Calculated properties

Crystal	Space group	System	Theory	Remark	Result	experimental value
MnP-type platinum monogermanide	-	-	SevenNet-l3i5 (machine-learned potential)	-	average volume per atom 16.9 Å³/atom	volume 16.14 Å³/atom (diffraction)
TaNb2WO8	Cmm2	-	DFT (r2SCAN)	-	lattice constant a 6.960 Å; b-axis lattice constant 6.999 Å; cell parameter along the c axis 5.749 Å; ρ_calc 8.046 g/cm³; mean nearest-neighbor separation 2.002 Å	-
MnNiAl2	P4/mmm	-	rVV10	-	mean density of states in a window of roughly ±0.2 eV centred on EF 0.546 states/eV per atom; average vF 3.700 10⁵ m/s; DOS spin polarization near EF -47.53 %; largest local magnetic moment (spin contribution) 1.021 Bohr magnetons	-
half-Heusler NiMnSb	-	-	DFT-PBE	-	lattice constant a 5.909 Å; ρ_calc 7.578 g/cm³; mean nearest-neighbor separation 2.559 Å	a = 5.93 Å (single crystal), density 7.53 g/cm³ (C1_b half-Heusler)
Pb2SnRuO6	P4/mmm	at 12 GPa	DFT-PBEsol	-	net magnetic moment μ 0.09 μ_B/atom	-
Zr2VN	P63/mmc	-	DFT-PBE	doubtful: it includes the strain energy of another functional's geometry	formation energy -0.65 eV per atom	-
Ti4IrCu3	P4/mmm	-	SCAN	doubtful: it includes the strain energy of another functional's geometry	formation energy -0.39 eV per atom	-
FeCo7	Cmm2	+2% uniaxial strain along [010], other dimensions held	EAM (force field)	-	strain energy 4.655 meV/atom; σ (uniaxial, tension positive) 6.501 GPa	-
ordered W0.25Mo0.75N	P-6m2	-	DFT (LDA)	-	formation energy -0.81 eV per atom	-
K2Li2AsBr	R3m	at 2 GPa	DFT-PBEsol	-	relative volume change -10.75 %	-
L12 TaIr3	-	-	MACE-MPA-0 (machine-learned potential)	-	B0 392 GPa	-
β-sodium disulfide	P63/mmc	+0.5% uniaxial strain along [0001]	DFT-PBE	doubtful	mean high-frequency relative permittivity 4.055; static refractive index n(0) averaged over directions 2.014	-
wurtzite indium nitride	-	-1.5% uniaxial strain along [0001], other dimensions held	DFT-PBEsol	without LO-TO splitting	maximum zone-center phonon frequency (no LO-TO splitting) 575 cm-1	InN (F-43m): highest zone-centre phonon 457 cm⁻¹ (film, Raman scattering)
ordered Ga0.25Al0.75N	Cm	-	MACE-MPA-0+D3(BJ) (machine-learned potential)	-	average volume per atom 10.7 Å³/atom	-
WMo2	Fmmm	-	DFT-PBE	without LO-TO splitting	maximum zone-center phonon frequency (no LO-TO splitting) 232 cm-1	-
SnCdO2	Cm	-1.5% biaxial strain in the (010) plane	r2SCAN0	-	calculated E_gap 2.14 eV	-